DFT results

## Al3HgZn2Sc6 (space group Cmmm, orthorhombic)
TM results
remark: doubtful: the cell isn't fully relaxed
computed electronic band gap: 0.00 eV

## ScRbSe2 (space group R-3m, rhombohedral)
LDA (VWN) results
computed electronic band gap: 1.26 eV

## PbLiNO (space group R3m, rhombohedral)
DFT-r2SCAN results
computed electronic band gap: 0.18 eV

## Al6P3AsSb2 (space group P3m1), +1% uniaxial strain along [0001]
LC-ωPBE results
computed electronic band gap: 5.24 eV

## Cu3NaO2 (space group P-3m1, trigonal)
DFT-PBEsol results
computed electronic band gap: 1.00 eV

## Al2NP (space group Pmc21, orthorhombic)
ωB97X results
computed electronic band gap: 6.28 eV

## In2GaBP4 (space group Pm, monoclinic)
DFT-HSE06 results
computed electronic band gap: 1.13 eV

## Cu2RhTi (space group I4/mmm, tetragonal)
PBEsol+DMFT results
computed electronic band gap: 0.00 eV

## Sc2Si2O7 (space group P21/c, monoclinic)
DD-r2SCANH results
computed electronic band gap: 8.32 eV

## Al2SrO4 (space group C2, monoclinic), (010)-plane biaxial strain: -0.75%
DFT-HSE06 results
computed electronic band gap: 5.95 eV
experiment: unstrained Al2SrO4 (P21): optical gap 6.5 eV (onset of fundamental absorption in VUV spectra)

## CuNi2Hf (space group I-4m2, tetragonal)
DFT-PBEsol results
computed electronic band gap: 0.00 eV

## CdBaOSe (space group P63mc, hexagonal)
DFT-HSE06 results
computed electronic band gap: 2.62 eV

## Pt4ZrHfMg2 (space group P4/mmm, tetragonal)
SCAN+rVV10 results
computed electronic band gap: 0.00 eV

## WSSe (space group P-6m2, hexagonal)
DD-r2SCANH results
computed electronic band gap: 1.42 eV
experiment: WSSe (P3m1): optical gap 1.89 eV (film, 1 layer, 4 K, reflectance contrast and photoluminescence)

## WH (space group P63/mmc, hexagonal), (0001)-plane biaxial strain: -1.5%
HISS+SOC results
computed electronic band gap: 0.00 eV

## Ni2PtAg3Bi6 (space group R-3), -1% biaxial strain in the (0001) plane
DFT-HSE06 results
computed electronic band gap: 0.00 eV